| compound | symmetry | functional | result | experimental value |
|---|---|---|---|---|
| NbC8 | P6/mmm | r²SCAN | V/N 9.4 Å³ per atom | - |
| SrCrF5 | P212121 | r2SCAN+U | theoretical density 4.20 g/cm³ | - |
| GeC | Pmma | r2SCAN+rVV10 | V/N 16.7 Å³ per atom | - |
| Cu3CdSbS5 | P-4 | r2SCAN+rVV10 | total magnetic moment per atom 0.00 μB/atom | - |
| Be7BO7N | P3m1 | r²SCAN | bulk modulus K 243 GPa | - |
| In2SbTe5 | Cm | r2SCAN+rVV10 | theoretical density 6.08 g/cm³; signed distance to the hull of all other phases (positive above) 33 meV per atom; energy of cohesion 2.85 eV atom⁻¹; D(E_F) 0.03 per eV per atom | - |
| Ag3VO4 | P-421c | r²SCAN | V/N 14.2 Å³ per atom | Ag3VO4 (C2/c): volume = 14.55 Å³/atom (153 K, diffraction) |
| HfFe3Co8Ga4 | R-3m | r²SCAN | formation energy from the elements -0.27 eV atom⁻¹ | - |
| ZnV5(PO4)4 | C2/m | r2SCAN+U | maximum atomic magnetic moment μ_max 2.18 μB; saturation magnetization 0.00 T; E(lowest non-FM order) − E(FM) -189 meV per magnetic atom | - |
| CaCuNiTe3 | Pm | r²SCAN | V/N 27.2 Å³ per atom | - |
| CmTeI | Pmmn | r2SCAN+rVV10 | theoretical density 6.99 g/cm³; signed distance to the hull of all other phases (positive above) 24 meV per atom; energy of cohesion 4.22 eV atom⁻¹ | - |
| CdGaTeI3 | Cm | r2SCAN+rVV10 | V/N 37.4 Å³ per atom | - |
| P2O5 | C2 | r²SCAN | high-frequency dielectric constant ε_∞ (r2SCAN) 2.52 | - |
| MoTcBr7 | P-1 | r2SCAN+rVV10 | V/N 28.2 Å³ per atom | - |
| CaNiSnN2 | Pm | r²SCAN | theoretical density 6.44 g/cm³; signed distance to the hull of all other phases (positive above) 76 meV per atom; energy of cohesion 4.36 eV atom⁻¹; D(E_F) 0.24 per eV per atom | - |
| Mg2Zn2SiN4 | Pbca | r²SCAN | V/N 11.3 Å³ per atom | - |